Computed values

Compound  Symmetry  Case  Method  Remark  Result  lab value
Au5W  No. 189  +1.2% isotropic strain within the (0001) plane  DFT-r2SCAN  -  R at 589 nm 49.15 %; optical constant n at 589 nm 3.769; optical constant k at λ = 589 nm 2.628; optical constant n at 193 nm 1.338; optical constant k at λ = 193 nm 2.052  -
F6In2V  No. 12  AFM stacking of FM (010) layers  DFT-HSE06  -  theoretical band gap 0.48 eV  -
Ru3Ta  No. 25  in the CrRu3 lattice  DFT-r2SCAN  -  near-Fermi-level density of states (DOS, window half-width ≈ 0.2 eV) 0.923 states/eV per atom; mean Fermi velocity ⟨v_F⟩ 4.155 10⁵ m/s  -
Bi2S2ICl  P3m1  -  PET-MAD-S 1.6+D3(BJ) (machine-learned potential)  -  minimum optical phonon frequency ω_min at the Γ point (imaginary modes negative) 14.37 cm^-1  -
Cr2HfN  No. 65  -  DFT-r2SCAN  -  volume 12.2 Å³ per atom  -
Cu2MgCl4  I-42m  -  DFT-HSE06  -  volume 23.4 Å³ per atom  -
BeMnSe2  I-42d  -  SevenNet-0 (machine-learned potential)  -  heat of formation -0.57 eV atom⁻¹  -
Br2Cl4IrLi2  No. 2  +2% isotropic strain within the (001) plane  rev-vdW-DF2  -  near-Fermi-level density of states (DOS, window half-width ≈ 0.2 eV) 0.796 states/eV per atom; strain-induced change in total energy 2.573 meV atom⁻¹; avg. in-plane stress (+ = tension) 1.046 GPa  -
Hg2SeSn2Te3  No. 65  -  PET-OMAD-S (machine-learned potential)  without LO-TO splitting  highest optical phonon frequency at Γ 124 cm^-1  -
Rh4Sb4SeS3  R3  -  DFT-PBEsol  doubtful  conduction-band effective mass 1.32 m0  -
Ba2InO6Sb  No. 123  -  DFT-HSE06  -  theoretical smallest direct gap 2.576 eV  -
CrFeRu2Ta2  No. 12  uniaxial strain ∥ [100]: +3%  DFT-r2SCAN  doubtful  total magnetic moment per atom 0.13 μB per atom  -
IrSbTe  P213  +1% biaxial strain in the (111) plane  r²SCANh  -  theoretical band gap 1.41 eV  -
Hg4MgS5  No. 156  uniaxial strain ∥ [1-100]: -1%  DFT-r2SCAN  -  strain averaged over the two transverse directions 0.368 %  -
Ga2Sb2SeTe5  No. 1  -  DFT-r2SCAN  doubtful  hole effective mass (harmonic mean over directions) 0.479 m0  -
CsTlVF2Br4  I-4m2  -  DFT-PBEsol  -  volume 28.9 Å³ per atom  -
Ba2NiPdSb2  No. 187  +2.4% isotropic strain within the (0001) plane  WC  -  total magnetic moment per atom 0.09 μB per atom  -
MgTiO3  P4mm  -  r²SCAN+D3(BJ)  -  length of lattice vector a 3.685 angstrom; unit-cell edge length c 4.494 angstrom; D_calc 3.271 g cm⁻³; average nearest-neighbour interatomic distance 1.875 angstrom  MgTiO3 (geikielite, rhombohedral, R-3): density = 3.896 g/cm³ (X-ray)
Mn6CO2  P-31m  at 10 GPa  DFT-r2SCAN  doubtful  volume 10.7 Å³ per atom  -
Hg2PbTe4Zn  No. 160  -  DFT (LDA)  -  near-Fermi-level density of states (DOS, window half-width ≈ 0.2 eV) 0.359 states/eV per atom  -
Ba2SO  Pmma  -  N12  -  heat of formation -2.07 eV atom⁻¹  -
fergusonite LuNbO4  -  +1.5% isotropic strain within the (001) plane  DFT-PBEsol  -  length of lattice vector a 7.045 angstrom; lattice parameter b 10.94 angstrom; unit-cell edge length c 5.031 angstrom; D_calc 7.752 g cm⁻³; average nearest-neighbour interatomic distance 1.935 angstrom; minimum first-shell distance around Lu 2.271 angstrom  LuNbO4 (C2/c): a = 6.981, b = 10.827, c = 5.041 Å (single crystal, single-crystal X-ray diffraction, on the paper's own axes)
Hg2MgTe4Zn  No. 82  in the CdHg2ZnTe4 lattice  DFT-PBEsol  -  average nearest-neighbour interatomic distance 2.706 angstrom; average of the 4 shortest interatomic distances from the Mg site 2.788 angstrom  -
SnSSe  P63mc  -  r²SCAN+rVV10  -  heat of formation -0.49 eV atom⁻¹  -